Computed values

SnTi<sub>2</sub>HfO<sub>8</sub> in Imm2, No. 44
functional: MACE-MPA-0+D3(BJ) (machine-learned potential)
average volume per atom: 11.5 Å³ per atom

Co<sub>3</sub>Ge<sub>2</sub> in P-6m2, No. 187
functional: SevenNet-0 (machine-learned potential)
average volume per atom: 13.0 Å³ per atom

In4TeSe2S in Pm
functional: MACE-MPA-0+D3(BJ) (machine-learned potential)
average volume per atom: 30.6 Å³ per atom

C40 WSi<sub>2</sub>
functional: PBE
average volume per atom: 13.6 Å³ per atom
experimental value: WSi2 (I4/mmm): volume = 13.48 Å³/atom (diffraction)

Sb<sub>2</sub>Se<sub>3</sub> in Pnma, No. 62
functional: PBEsol+D3
average volume per atom: 26.2 Å³ per atom
experimental value: volume = 26.92 Å³/atom (diffraction)

Li2CuO2 in Immm
functional: PBE
average volume per atom: 10.3 Å³ per atom
experimental value: volume = 9.85 Å³/atom (diffraction)

SC16 GaAs in Pa-3
functional: Tersoff (force field)
average volume per atom: 20.5 Å³ per atom
experimental value: GaAs (F-43m): volume = 22.59 Å³/atom (diffraction)

LaBiScAlO6 in R3
functional: PBEsol
average volume per atom: 12.0 Å³ per atom

rock-salt CsCl in Fm-3m, No. 225
functional: WC
average volume per atom: 41.3 Å³ per atom
experimental value: volume = 43.24 Å³/atom (diffraction)

LaAgOS in P4/nmm
functional: PET-OMAD-S (machine-learned potential)
average volume per atom: 18.4 Å³ per atom
experimental value: volume = 18.53 Å³/atom (diffraction)

CuAl2SiN4 in P-6m2
functional: PET-MAD-S 1.6 (machine-learned potential)
average volume per atom: 9.9 Å³ per atom

Al<sub>2</sub>NiCo in P2<sub>1</sub>, No. 4
functional: PBEsol
average volume per atom: 11.9 Å³ per atom

Sc<sub>2</sub>YLaO<sub>6</sub> in I-42m, No. 121
functional: SevenNet-l3i5 (machine-learned potential)
average volume per atom: 13.0 Å³ per atom

SnMoS4 in Pmmn
functional: LDA
average volume per atom: 19.4 Å³ per atom

CrZrCN in P3m1, No. 156
functional: PET-OMat-S (machine-learned potential)
average volume per atom: 11.2 Å³ per atom

Y2AlSnGe2 in C2/m
functional: PET-MAD-S 1.6 (machine-learned potential)
average volume per atom: 21.9 Å³ per atom